In the lab, C6H9BrN2S2 (C2/c) shows a volume of 11.80 Å³/atom (291 K, diffraction). monoclinic C₆H₉BrN₂S₂ in C2/c was studied in rVV10, where its volume equals 11 Å³/atom.
When NaGaO2 (Pna21) is measured, the volume is 13.12 Å³/atom (diffraction). Within HSE06, rhombohedral sodium gallate in R3̄m is found to have a volume of 12 Å³/atom.
Within MACE-MPA-0 (machine-learned potential), trigonal Mo₄Co₃Cu₃ in P3m1 is found to have a formation energy of 0.3 eV/atom.
FeS in P-6m2 (at 6 GPa) was studied in PBEsol (remark: not the ground state), where its magnetic moment equals 1.0 μB/atom.
Within r2SCAN, Sr3Al2SnGe in Imm2 is found to have a formation energy of -0.6 eV/atom.
tetragonal SmIn₂O₄Cl in P4/mmm was studied in SevenNet-l3i5 (machine-learned potential), where its formation energy equals -1.9 eV/atom.
monoclinic C₅H₅NO₃S in P2₁/c (at p = 1.5 GPa) was studied in HSE06+D3, where its electron effective mass equals 1.86 m_e.
hexagonal arsenic trifluoride in P6₃/mmc was studied in HSE03, where its calculated smallest direct gap equals 4.686 eV, its hole mass (harmonic mean over directions) equals 1.291 m_e and its median energy of the optical transitions equals 7.564 eV.
monoclinic Cu₄Sn₂Te₅S in Cm was studied in MACE-MPA-0 (machine-learned potential), where its bulk modulus equals 18 GPa.
Within HSE06, tetragonal Ba₂CoPtN in P4/mmm (remark: not the ground state; doubtful) is found to have a density of states within about 0.2 eV of the Fermi level of 0.303 states/eV per atom, a shear modulus (Hill average) of 29.13 GPa, a Young's modulus (Hill average) of 76.91 GPa, an elastic constant C11 of 115.3 GPa, an elastic constant C12 of 39.24 GPa and an elastic constant C13 of 27.90 GPa.
orthorhombic C₂Cl₂FNS in P2₁2₁2₁ (biaxially strained by +3.6% in the (001) plane, cell otherwise fixed) was studied in r²SCAN+rVV10, where its electron effective mass equals 2.68 m_e.
triclinic C₁₀H₅ClF₂P₂OS in P1̄ was studied in r²SCAN+D3(BJ), where its formation energy equals -0.2 eV/atom.
tetragonal Ti₂Ta₂AgCu₅ in P4mm was studied in PBEsol, where its calculated band gap equals 0.0 eV.
Pt2PN3 in P21 was studied in r2SCAN, where its density equals 11.65 g/cm³, its mean distance to the nearest neighbour equals 1.725 Å, its lattice constant a equals 5.089 Å, its lattice constant b equals 5.087 Å, its lattice constant c equals 5.100 Å and its β of the conventional cell equals 91.02 °.
Within AM05, orthorhombic Ba₂Cu₃O₅ in Immm (remark: doubtful: it includes the strain energy of another functional's geometry) is found to have a formation energy of -1.5 eV/atom.
Within HISS, MnAu5 in Cmmm is found to have a magnetic moment of 0.8 μB/atom.
rhombohedral Ag₃TeSe₃Br in R3m was studied in r2SCAN, where its lattice constant a equals 8.158 Å, its lattice constant c equals 11.89 Å, its density equals 5.580 g/cm³ and its mean distance to the nearest neighbour equals 2.604 Å.
Within MACE-MPA-0 (machine-learned potential), tetragonal ordered FeSn₀.₅Si₀.₅ in P4/mmm is found to have a bulk modulus of 117 GPa.
monoclinic Mg₂Y₂Rh₄SnSi₃ in C2/m was studied in MACE-MPA-0 (machine-learned potential), where its volume equals 18 Å³/atom.
InAlAsSb in Pmc21 was studied in PBEsol, where its transverse speed of sound in a polycrystal equals 2.337 km/s and its elastic Debye temperature equals 254.3 K.
Within r2SCAN, monoclinic ordered Si₂.₅Sn₁.₅C in Cm (at p = 5 GPa) is found to have a density of states within about 0.2 eV of the Fermi level of 0.170 states/eV per atom.
Within SevenNet-l3i5 (machine-learned potential), tetragonal Au₂NiSn in P4/mmm is found to have a lowest optical phonon at the zone centre (negative if imaginary) of -27.76 cm⁻¹.
Within r2SCAN, CoNiAs in F-43m (remark: doubtful) is found to have a formation energy of -0.1 eV/atom.
Sn4Ge10SiC in P1 (-1.5% biaxial strain in the (001) plane) was studied in HSE06, where its calculated band gap equals 0.2 eV.
Within r2SCAN, tetragonal Ta₂Cu₃ in I4/mmm is found to have a volume of 14 Å³/atom.
Within r2SCAN, Ag2GaSbSe4 in Cmme (on the lattice of Ag2InSbSe4) is found to have a mean distance to the nearest neighbour of 2.722 Å and a mean distance from the Ga site to its 6 nearest neighbours of 2.754 Å.
Within LDA, tetragonal Tl₂NaSbO₄ in I4̄ is found to have a calculated band gap of 1.9 eV.
orthorhombic Hf₃Zr₃Ta₂N₂ in Fmmm was studied in r2SCAN, where its formation energy equals -0.7 eV/atom.
Ca2TiRh3 in R-3m (+3.6% biaxial strain in the (11-20) plane) was studied in vdW-DF3-opt1, where its density of states within about 0.2 eV of the Fermi level equals 0.895 states/eV per atom.
Within BEEF-vdW, MnPd3Ni4 in Immm (remark: doubtful: it includes the strain energy of another functional's geometry) is found to have a formation energy of -0.1 eV/atom.
Within r²SCAN-L, Ga3Al3N4P2 in P3m1 is found to have a density of states within about 0.4 eV of the Fermi level of 0.046 states/eV per atom.
Within rev-vdW-DF2, tetragonal Ni₂NbGe₂ in I4/mmm is found to have a density of states within about 0.2 eV of the Fermi level of 0.623 states/eV per atom.